Simulation summary

V2Pt3S6Se4 (space group P3m1); HSE06+D3(BJ); highest spin magnetic moment among all atomic sites: 1.376 Bohr magnetons
intermetallic Fe3Co6Ni2Pd4 (space group Cm), Cm-ordered, unlike-pair fraction 67%; HSEsol; highest spin magnetic moment among all atomic sites: 3.276 Bohr magnetons
LiFeI4 (space group P2/m), spins alternating (010) planes; vdW-DF-cx; highest spin magnetic moment among all atomic sites: 3.420 Bohr magnetons
FeSeSN3Cl2 (space group P-1); rev-vdW-DF2; highest spin magnetic moment among all atomic sites: 0.935 Bohr magnetons
MgMoF6 (space group P-31c), -1.6% biaxial strain in the (0001) plane; HSE12s; highest spin magnetic moment among all atomic sites: 1.315 Bohr magnetons
YbMn2Pb2 (space group I4/mmm); PBEsol (remark: not the ground state; 4f moments left out); highest spin magnetic moment among all atomic sites: 2.763 Bohr magnetons
FeMoO4Cl (space group P4/nmm); vdW-DF-C09; highest spin magnetic moment among all atomic sites: 3.832 Bohr magnetons
C4H12Br4FeAs (space group F-43m), +1.5% shear deformation between [001] and [110]; HSE06+D3; highest spin magnetic moment among all atomic sites: 3.949 Bohr magnetons; energy difference ΔE with respect to the unstrained lattice: 0.047 meV atom⁻¹; τ_shear: 0.055 GPa
Tl2LiMnH6 (space group P-3m1); MS-B86bl; highest spin magnetic moment among all atomic sites: 2.025 Bohr magnetons
ErSBr (space group Pmmn); PBE0-1/3; highest spin magnetic moment among all atomic sites: 3.001 Bohr magnetons
Sc3Ag3ReSe8 (scandium silver rhenium selenide) (space group R-3m); PBEsol; highest spin magnetic moment among all atomic sites: 1.678 Bohr magnetons
VPt2S6 (space group R-3), spins alternating (0001) planes; HSE06 (remark: doubtful: the run may have ended in a false, metastable or unconverged electronic or spin state); highest spin magnetic moment among all atomic sites: 1.708 Bohr magnetons
Na2Mn3Cl8 (sodium manganese chloride) (space group R-3m), all spins aligned parallel; B1WC; highest spin magnetic moment among all atomic sites: 4.527 Bohr magnetons
H2FeO2 (space group C2/m), fixed H2MnO2 cell; rev-vdW-DF2; highest spin magnetic moment among all atomic sites: 3.559 Bohr magnetons; vs expt.: unstrained H2FeO2 (P-3m1): ordered moment 3.5 μB (for Fe, 10 K, neutron powder diffraction)
NaCrHfTe4 (sodium chromium hafnium telluride) (space group Cm); r2SCAN; highest spin magnetic moment among all atomic sites: 3.293 Bohr magnetons
Li2ReO3 (lithium rhenium oxide) (space group R-3c); PBEsol (remark: not the ground state; doubtful); highest spin magnetic moment among all atomic sites: 0.561 Bohr magnetons
CrPt2In (space group P4/mmm), -2.4% biaxial strain in the (001) plane; LDA; highest spin magnetic moment among all atomic sites: 3.273 Bohr magnetons
TiFe2Ga (space group P4/mmm); HSE06 (remark: doubtful); highest spin magnetic moment among all atomic sites: 2.292 Bohr magnetons
Y2NiSnO6 (space group P4/mmm); PBEsol (remark: doubtful); highest spin magnetic moment among all atomic sites: 0.377 Bohr magnetons
MnTiHfSr3O9 (space group P3m1); DD-r2SCANH; highest spin magnetic moment among all atomic sites: 2.884 Bohr magnetons
FeTlO3 (iron thallium oxide) (space group R-3), +2.25% shear deformation between [1-100] and [11-20]; HSE06; highest spin magnetic moment among all atomic sites: 2.873 Bohr magnetons
trippkeite (CuAs2O4), (110)-plane biaxial strain: +1.5%; r2SCAN+D3(BJ); highest spin magnetic moment among all atomic sites: 0.679 Bohr magnetons; energy difference ΔE with respect to the unstrained lattice: 2.252 meV atom⁻¹; average in-plane stress (tensile positive): 1.892 GPa
Na2AuCoO4 (sodium gold cobalt oxide) (space group Pm), pressure: 6 GPa; HSE06; highest spin magnetic moment among all atomic sites: 1.765 Bohr magnetons
FeGe2F6 (space group P-1), (001)-plane biaxial strain: -2%; rev-vdW-DF2; highest spin magnetic moment among all atomic sites: 3.645 Bohr magnetons; energy difference ΔE with respect to the unstrained lattice: 2.225 meV atom⁻¹; average in-plane stress (tensile positive): -0.843 GPa
Ba2MnO3 (barium manganese oxide) (space group P-3m1); PBEsol+U; highest spin magnetic moment among all atomic sites: 4.654 Bohr magnetons
Mg2NiGaO6 (magnesium nickel gallium oxide) (space group R3), (0001)-plane biaxial strain: +1%; HSE06; highest spin magnetic moment among all atomic sites: 0.314 Bohr magnetons
RbFeCl3 (rubidium iron chloride) (space group Pm-3m), ε_[001] = +0.75%, uniaxial; HSE06; highest spin magnetic moment among all atomic sites: 3.586 Bohr magnetons; vs expt.: unstrained RbFeCl3 (P63/mmc): ordered moment 2 μB (for Fe, 1.6 K, neutron powder diffraction)
spinel Cr2CdS4 (space group Fd-3m); PBEsol; highest spin magnetic moment among all atomic sites: 2.878 Bohr magnetons; vs expt.: ordered moment 3 μB (normal cubic spinel, single crystal, for Cr, 2 K, SQUID magnetometry)
Al2PdRhFe2Ti2 (space group P-4m2); HSE06; highest spin magnetic moment among all atomic sites: 1.557 Bohr magnetons
Ag2CuF4 (silver copper fluoride) (space group Cmce), (001)-plane biaxial strain: +1%; mTASK; highest spin magnetic moment among all atomic sites: 0.746 Bohr magnetons
Pu2O2S (space group P-3m1), +2.4% uniaxial strain along [0001], other dimensions held; HSE06; highest spin magnetic moment among all atomic sites: 4.959 Bohr magnetons; energy difference ΔE with respect to the unstrained lattice: 5.264 meV atom⁻¹; uniaxial stress σ (positive in tension): 3.947 GPa
CaCrF5 (calcium chromium fluoride) (space group Immm); SCAN+rVV10; highest spin magnetic moment among all atomic sites: 2.817 Bohr magnetons